## 3C-gallium phosphide
r2SCAN meta-GGA results
bulk modulus B_0: 88 GPa
experiment: bulk modulus = 88.7 GPa

## NaPrSe2 in R-3m
r2SCAN meta-GGA results
remark: 4f levels left out
calculated bandgap: 2.15 eV

## Lu17Al6CrO36 in P1
r2SCAN meta-GGA results
remark: the magnetic order is undecided
site magnetic moment (max.): 2.47 μB
net magnetization: 0.05 T
ferromagnetic stabilization energy relative to the lowest competing magnetic order: 0.0 meV per magnetic atom

## ZrNb2C3 (010) surface in Immm
r2SCAN meta-GGA results
r2SCAN energy change on adsorption of H2 without dissociation: -0.16 eV

## AgCuInGaTe4 in I-4
derived from HSE06, and from the study of doping limits (r²SCAN+rVV10, against HSE06's band edges) results
energy difference between the n-type and p-type doping limits: 0.80 eV

## M'-yttrium tantalate in P2/c
r2SCAN meta-GGA results
bulk modulus B_0: 157 GPa

## Ca3AlN3 in P21/c
G₀W₀@r²SCAN results
calculated direct bandgap E_g,dir (G0W0 with SOC): 4.14 eV
calculated G0W0+SOC direct–fundamental gap difference: 0.14 eV

## Ca2GaPN4 in I-4, (211) surface
r2SCAN meta-GGA results
remark: may be polar
surface energy: 1.56 J m-2

## ZnAl2Te4 in I-4, (100) surface
r²SCAN+rVV10 results
surface energy: 0.56 J m-2

## Tl2ZnSnTe4 in I-42m, (321) surface
r²SCAN+rVV10 results
surface energy: 0.39 J m-2

## MgCdZn2Se4 in I-4
HSE06 hybrid DFT results
volume: 25.3 A^3/atom

## Cu2ZnIn2S5 in Cm
HSE06 hybrid DFT results
magnetic moment per atom: 0.00 Bohr magnetons per atom

## Cu2GaAlTe4 in C2
r²SCAN+rVV10 results
crystal density: 5.65 g/cm^3
energy above the lowest-energy combination of other phases: 0 meV per atom
atomisation energy per atom: 3.49 eV atom⁻¹

## Ca2Te3O8 in C2/c
r2SCAN meta-GGA results
modulus of rigidity: 20 GPa
elastic modulus (E): 48 GPa

## MgCd3Te4 in Amm2
r2SCAN meta-GGA results
volume: 34.9 A^3/atom

## Ni7RuO16 in P-3m1
r²SCAN+U+rVV10 results
crystal density: 5.38 g/cm^3
energy above the lowest-energy combination of other phases: 195 meV per atom
density of states at the Fermi energy: 0.09 per eV per atom